First-principles data

At the rev-vdW-DF2 level, rhombohedral silver bismuth telluride (AgBiTe$_2$) [R$\bar{3}$m, #166] shows an electronic DOS in a window of about ±0.2 eV centered on the Fermi energy of 0.144 states/eV per atom.
According to PBEsol, hcp lutetium (+2% equibiaxial strain in (0001)) has an electronic DOS in a window of about ±0.2 eV centered on the Fermi energy of 1.614 states/eV per atom, a Fermi-surface average of v$_F$ of 3.147 10⁵ m/s, a Drude ħω_p (rms average over x, y and z) of 4.348 eV, an unscreened plasma energy in the basal plane of 3.691 eV, a c-axis Drude plasma frequency of 5.429 eV and a bulk resistivity × MFP, directional mean of 9.646 10⁻¹⁶ Ω m².
At the r2SCAN level, hexagonal Hf$_2$N$_3$Ta [P$\bar{6}$m2, #187] (constrained to the TaNb$_2$N$_3$ lattice) shows an electronic DOS in a window of about ±0.2 eV centered on the Fermi energy of 0.524 states/eV per atom.
According to AM05, hexagonal AlNTi$_2$ [P6$_3$/mmc, #194] (-3% biaxial strain parallel to (0001), zero out-of-plane strain) has an electronic DOS in a window of about ±0.2 eV centered on the Fermi energy of 0.437 states/eV per atom, a total energy per atom referenced to zero strain of 32.25 meV per atom and a mean biaxial stress (tension positive) of -14.14 GPa.
According to r2SCAN, α-molybdenum diboride has an electronic DOS in a window of about ±0.2 eV centered on the Fermi energy of 0.474 states/eV per atom, a Fermi-surface average of v$_F$ of 6.719 10⁵ m/s, a Drude ħω_p (rms average over x, y and z) of 8.371 eV, an unscreened plasma energy in the basal plane of 8.028 eV, a c-axis Drude plasma frequency of 9.019 eV and a bulk resistivity × MFP, directional mean of 5.201 10⁻¹⁶ Ω m².
At the PBE level, B2 GaRu [Pm$\bar{3}$m, #221] shows an electronic DOS in a window of about ±0.2 eV centered on the Fermi energy of 0.870 states/eV per atom and a Fermi-surface average of v$_F$ of 4.894 10⁵ m/s.
According to PBEsol, cubic AlCd$_2$Zr [Fm$\bar{3}$m, #225] has an electronic DOS in a window of about ±0.2 eV centered on the Fermi energy of 0.923 states/eV per atom, a Fermi-surface average of v$_F$ of 3.886 10⁵ m/s, a Drude ħω_p (rms average over x, y and z) of 5.362 eV and a bulk resistivity × MFP, directional mean of 8.920 10⁻¹⁶ Ω m².
According to LDA, tetragonal Cu$_2$LiP$_2$ [I4/mmm, #139] has an electronic DOS in a window of about ±0.2 eV centered on the Fermi energy of 0.191 states/eV per atom.
At the PBEsol level, cubic Laves phase HfZn$_2$ shows an electronic DOS in a window of about ±0.2 eV centered on the Fermi energy of 1.124 states/eV per atom, a Drude ħω_p (rms average over x, y and z) of 3.934 eV and a bulk resistivity × MFP, directional mean of 9.290 10⁻¹⁶ Ω m².
According to r2SCAN, cubic Hg$_2$Na [Fd$\bar{3}$m, #227] has an electronic DOS in a window of about ±0.2 eV centered on the Fermi energy of 0.378 states/eV per atom.
At the r2SCAN level, InGaNAs [Pmm2] shows an electronic DOS in a window of about ±0.2 eV centered on the Fermi energy of 0.207 states/eV per atom, a Fermi-surface average of v$_F$ of 4.909 10⁵ m/s, a Drude ħω_p (rms average over x, y and z) of 2.998 eV and a bulk resistivity × MFP, directional mean of 30.65 10⁻¹⁶ Ω m².
According to PBEsol, cubic platinum (Pt) [Fm$\bar{3}$m, #225] (+3% equibiaxial strain in (001)) has an electronic DOS in a window of about ±0.2 eV centered on the Fermi energy of 1.753 states/eV per atom, a Fermi-surface average of v$_F$ of 4.235 10⁵ m/s, a Drude ħω_p (rms average over x, y and z) of 8.814 eV, an unscreened plasma energy in the basal plane of 8.769 eV, a c-axis Drude plasma frequency of 8.902 eV and a bulk resistivity × MFP, directional mean of 3.590 10⁻¹⁶ Ω m². When unstrained Pt (Fm-3m) is measured, the plasma energy is 6.6 eV (300 K, infrared Drude fit) and the plasma energy is 5.1 eV. When unstrained Pt (fcc, Fm-3m) is measured, the plasma energy is 5.15 eV (optical).
At the PBEsol level, IrAg [P-6m2] shows an electronic DOS in a window of about ±0.2 eV centered on the Fermi energy of 1.153 states/eV per atom, a Fermi-surface average of v$_F$ of 3.260 10⁵ m/s, a Drude ħω_p (rms average over x, y and z) of 6.112 eV, an unscreened plasma energy in the basal plane of 7.143 eV, a c-axis Drude plasma frequency of 3.169 eV and a bulk resistivity × MFP, directional mean of 7.491 10⁻¹⁶ Ω m².
At the PBE level, trigonal Al$_2$GaPSb$_2$ [P3m1, #156] (constrained to the GaAl$_2$PAs$_2$ lattice) shows an electronic DOS in a window of about ±0.2 eV centered on the Fermi energy of 0.055 states/eV per atom.
At the PBE level, cubic Ag$_3$Sn [Pm$\bar{3}$m, #221] shows an electronic DOS in a window of about ±0.2 eV centered on the Fermi energy of 0.292 states/eV per atom.
At the PBE level, tetragonal GeHf$_2$ [I4/mcm, #140] (+2.4% biaxial strain parallel to (001), zero out-of-plane strain) (remark: doubtful: the k-mesh, or the interpolation on it, may be too coarse) shows an electronic DOS in a window of about ±0.2 eV centered on the Fermi energy of 0.320 states/eV per atom.
According to PBEsol, cubic GaLi$_2$Pt [F$\bar{4}$3m, #216] has an electronic DOS in a window of about ±0.2 eV centered on the Fermi energy of 0.333 states/eV per atom, a Fermi-surface average of v$_F$ of 8.755 10⁵ m/s, a G$_{VRH}$ of 36.62 GPa, a Hill-averaged Young's modulus of 97.13 GPa, an elastic stiffness c11 of 112.3 GPa and an elastic stiffness c12 of 83.55 GPa.
At the rSCAN level, tetragonal Al$_5$TaTiW [P4/mmm, #123] shows an electronic DOS in a window of about ±0.2 eV centered on the Fermi energy of 0.484 states/eV per atom.
According to PBEsol, hexagonal C$_2$Hf [P6/mmm, #191] has an electronic DOS in a window of about ±0.2 eV centered on the Fermi energy of 0.270 states/eV per atom and a Fermi-surface average of v$_F$ of 8.966 10⁵ m/s.
According to PBE, trigonal Al$_2$Ge$_2$Sr [P$\bar{3}$m1, #164] has an electronic DOS in a window of about ±0.2 eV centered on the Fermi energy of 0.114 states/eV per atom.
At the r2SCAN level, tetragonal ordered W$_{0.25}$Mo$_{0.75}$ [P4/mmm, #123] (remark: doubtful) shows an electronic DOS in a window of about ±0.2 eV centered on the Fermi energy of 0.453 states/eV per atom and a Fermi-surface average of v$_F$ of 4.978 10⁵ m/s.
At the PBEsol level, phi-AgIn2 [I4/mcm] shows an electronic DOS in a window of about ±0.2 eV centered on the Fermi energy of 0.398 states/eV per atom, a Drude ħω_p (rms average over x, y and z) of 8.150 eV, an unscreened plasma energy in the basal plane of 8.258 eV, a c-axis Drude plasma frequency of 7.930 eV, a bulk resistivity × MFP, directional mean of 9.325 10⁻¹⁶ Ω m² and a ρλ figure of merit for basal-plane transport of 9.205 10⁻¹⁶ Ω m².
According to PBEsol, δ′-niobium mononitride (at 12 GPa) has an electronic DOS in a window of about ±0.2 eV centered on the Fermi energy of 0.193 states/eV per atom, a Fermi-surface average of v$_F$ of 4.974 10⁵ m/s, a Drude ħω_p (rms average over x, y and z) of 3.619 eV, an unscreened plasma energy in the basal plane of 3.381 eV, a c-axis Drude plasma frequency of 4.055 eV and a bulk resistivity × MFP, directional mean of 20.00 10⁻¹⁶ Ω m². When NbN (Fm-3m) is measured, the plasma energy is 10.6 eV (film, ellipsometry), the plasma energy is 9.15 eV (film, Drude-Lorentz fit to a published dielectric function) and the plasma energy is 8.89 eV (film, Drude-Lorentz fit to a published dielectric function).
According to r2SCAN, A15 SiTa$_3$ has an electronic DOS in a window of about ±0.2 eV centered on the Fermi energy of 1.012 states/eV per atom.